First-principles data

Cd1 S1 Se1 Zn1 (Pmm2) by GGA-PBE -> atomic volume 25 Å3/atom
h-BN, -0.8% strain applied along the [1-100] axis by DFT-LDA -> atomic volume 9 Å3/atom; vs lab value: unstrained BN (P63/mmc): volume 9.04 Å³/atom (diffraction)
Mg3Tm intermetallic (Pm-3m) by GGA-PBEsol -> atomic volume 25 Å3/atom
zirconium titanium oxide ZrTi2O6 (C2) by GGA-PBE -> atomic volume 22 Å3/atom
Li3Ag intermetallic (Fm-3m) by PET-MAD-S 1.6 (machine-learned potential) -> atomic volume 17 Å3/atom
titanium niobium oxide TiNbO4 (P-4m2), external pressure of 6 GPa by GGA-PBEsol -> atomic volume 10 Å3/atom
TiNbAl2 intermetallic (Pmmm) by PET-OMat-S (machine-learned potential) -> atomic volume 17 Å3/atom
BP (P63/mmc) by GFN1-xTB (tight binding) -> atomic volume 16 Å3/atom; vs lab value: BP (F-43m): volume 11.77 Å³/atom (diffraction)
zinc-blende SiGe (F-43m), +0.75% biaxial strain in the (001) plane by GGA-PBEsol -> atomic volume 21 Å3/atom
NiIn4 (I4/mmm) by r2SCAN meta-GGA -> atomic volume 22 Å3/atom
Sc5VN6 (P-3m1) by PET-OMat-S (machine-learned potential) -> atomic volume 11 Å3/atom
wurtzite ZnS (P63mc), -3% strain applied along the [1-100] axis by Stillinger-Weber (force field) -> atomic volume 20 Å3/atom; vs lab value: unstrained ZnS (P63mc): volume 19.81 Å³/atom (diffraction)
Sb1 Sc1 Se3 (R3m) by DFT-LDA -> atomic volume 24 Å3/atom
indium gallium aluminum nitride In3GaAl2N6 (P3m1), +1.5% (10-10) biaxial strain by r2SCAN meta-GGA -> atomic volume 13 Å3/atom
C40 TaSi2 (P6422) by PET-MAD-S 1.6 (machine-learned potential) -> atomic volume 14 Å3/atom; vs lab value: volume 14.47 Å³/atom (diffraction)
Cl4 Cu1 Sb1 (C2/m) by r2SCAN+D3(BJ)-ATM -> atomic volume 25 Å3/atom
C1 N5 Ti6 (C2/m), +1.5% (100) biaxial strain by GGA-PBE -> atomic volume 10 Å3/atom
Cs2AuSbCl6 (P4/mmm) by PET-OMAD-S (machine-learned potential) -> atomic volume 30 Å3/atom
CoCu (P-6m2) by GGA-PBEsol -> atomic volume 11 Å3/atom
zirconium platinum silicide ZrPtSi (F-43m), -1.5% (001) biaxial strain by DFT-LDA -> atomic volume 18 Å3/atom; vs lab value: unstrained ZrPtSi (Pnma): volume 16.17 Å³/atom (295 K, diffraction)
SrLa intermetallic (Cmmm) by PET-MAD-S 1.6 (machine-learned potential) -> atomic volume 43 Å3/atom
lanthanum iron silicide LaFeSi (P4/nmm) by GGA-PBE -> atomic volume 20 Å3/atom
cobalt platinum nickel silicide CoPt2NiSi2 (R3m), external pressure of 20 GPa by SevenNet-0 (machine-learned potential) (remark: doubtful: it relaxed to a cell whose proportions differ from the given one's by over 8%) -> atomic volume 13 Å3/atom
ThB6 (Pm-3m), +0.8% biaxial strain in the (001) plane by r2SCAN+SOC -> atomic volume 10 Å3/atom; vs lab value: unstrained ThB6 (Pm-3m): volume 9.94 Å³/atom (diffraction)
C1 Si1 Sn1 Ta1 (P3m1), external pressure of 10 GPa by CHGNet 0.3.0 (machine-learned potential) -> atomic volume 16 Å3/atom
LuYTa2O8 (C2) by r2SCAN meta-GGA -> atomic volume 12 Å3/atom
27R-SiC (R3m), +4.5% strain applied along the [0001] axis by MACE-MPA-0 (machine-learned potential) -> atomic volume 11 Å3/atom; vs lab value: unstrained SiC (27-layer polytype, R3m): volume 10.34 Å³/atom (diffraction)
O2 Si1 (Ama2) by PBEsol+D3(BJ) -> atomic volume 15 Å3/atom; vs lab value: O2 Si1 (P3121): volume 12.58 Å³/atom (diffraction)
barium strontium zirconium oxide BaSrZr2O6 (Amm2) by GGA-PBEsol -> atomic volume 14 Å3/atom
NiAl intermetallic (P-6m2) by GGA-PBE -> atomic volume 13 Å3/atom; vs lab value: NiAl (Pm-3m): volume 11.96 Å³/atom (diffraction)
rock-salt VN (Fm-3m) by TPSS -> atomic volume 9 Å3/atom; vs lab value: volume 8.82 Å³/atom (293 K, diffraction)
indium sulfide In2S3 (R-3c) by revPBE+D3(BJ) -> atomic volume 22 Å3/atom; vs lab value: volume 21.83 Å³/atom (diffraction)